Crystal & Symmetry & System & Functional & Bulk modulus [GPa] & measured \\
\hline
As1 Ga3 Sb2 & I$\bar{4}$m2, no. 119 & - & GGA-PBEsol & 56 & - \\
Al1 Ga1 Pd8 Y2 & Cmmm, no. 65 & - & PET-OMat-S (machine-learned potential) & 127 & - \\
As1 Ga3 P2 & P3m1, no. 156 & - & LDA & 85 & - \\
Ga1 N2 Sc1 & P4/mmm, no. 123 & - & GGA-PBEsol & 208 & - \\
Ge1 N4 Sn2 & I$\bar{4}$2d, no. 122 & - & GGA-PBE & 85 & - \\
Lu1 O7 Sc1 Si2 & C2/c, no. 15 & C2 configuration, 33% heteroatomic pairs & SevenNet-0 (machine-learned potential) & 152 & - \\
N2 Ta1 Zr1 & P$\bar{6}$, no. 174 & - & MACE-MPA-0 (machine-learned potential) & 222 & - \\
CoNi4Si10 & I4/mmm & - & PET-OMat-S (machine-learned potential) & 144 & - \\
C5 Hf6 & C2/m, no. 12 & - & SevenNet-0 (machine-learned potential) & 208 & - \\
MoCrB8 & C2/m & - & PET-OMat-S (machine-learned potential) & 256 & - \\
Cr1 Hf2 N3 & C2/m, no. 12 & C2/m ordered phase & MACE-MPA-0 (machine-learned potential) & 207 & - \\
NiSi2 & Fm-3m & - & PET-OMat-S (machine-learned potential) & 141 & - \\
Bi1 K2 Sb1 Te4 & C2/m, no. 12 & - & PET-OMat-S (machine-learned potential) & 25 & - \\
Ge1 Hf2 Si3 Ti2 & Pm, no. 6 & - & PET-MAD-S 1.6 (machine-learned potential) & 135 & - \\
Zr2CTl & P63/mmc & - & SevenNet-0 (machine-learned potential) & 103 & - \\
alpha-CsSnI$_{3}$ & - & - & r²SCAN & 17 & - \\
Al3 In4 N8 Sc1 & Pm, no. 6 & - & PET-OMAD-S+D3(BJ) (machine-learned potential) & 160 & - \\
As3 Ga4 Sb1 & Amm2, no. 38 & - & GFN1-xTB (tight binding) & 56 & - \\
La1 Lu1 O6 Y2 & Pm, no. 6 & - & GGA-PBEsol & 141 & - \\
C2 Ta1 Ti3 & P6$_{3}$/mmc, no. 194 & - & GGA-PBEsol & 189 & - \\
C15 MgZn$_{2}$ & Fd$\bar{3}$m, no. 227 & - & GGA-PBE & 64 & MgZn2 (C14, P63/mmc): bulk modulus = 59.4 GPa \\
wurtzite MgTe & P63mc & - & GGA-PBEsol & 36 & - \\
N2 O1 Ti2 & Cmc2$_{1}$, no. 36 & - & MACE-MPA-0 (machine-learned potential) & 69 & - \\
Ge1 Si1 & C2/m, no. 12 & - & GGA-PBEsol & 81 & - \\
Li2 O6 Sb1 Ta1 & R$\bar{3}$, no. 148 & - & MACE-MPA-0 (machine-learned potential) & 136 & - \\
calcite-type ScBO$_{3}$ & R$\bar{3}$c, no. 167 & - & MACE-MPA-0 (machine-learned potential) & 150 & bulk modulus = 166 GPa (synchrotron powder XRD in a diamond anvil cell at room temperature) \\
Cd3MnS4 & Amm2 & - & PET-OMat-S (machine-learned potential) & 54 & - \\
Ga1 N8 Sc1 Y6 & C2/m, no. 12 & - & SevenNet-l3i5 (machine-learned potential) & 165 & - \\
Fe7 Ni1 & P$\bar{6}$m2, no. 187 & - & MACE-MPA-0 (machine-learned potential) & 56 & - \\
Hf1 O6 Sr2 Zr1 & Fm$\bar{3}$m, no. 225 & at 5 GPa & PET-OMAD-S (machine-learned potential) & 184 & - \\
Ba2 Fe1 Nb1 O6 & P4/mmm, no. 123 & - & CHGNet 0.3.0 (machine-learned potential) & 130 & - \\
Co3 Ge2 Si1 Zr3 & P$\bar{6}$2m, no. 189 & - & PET-OMat-S (machine-learned potential) & 157 & - \\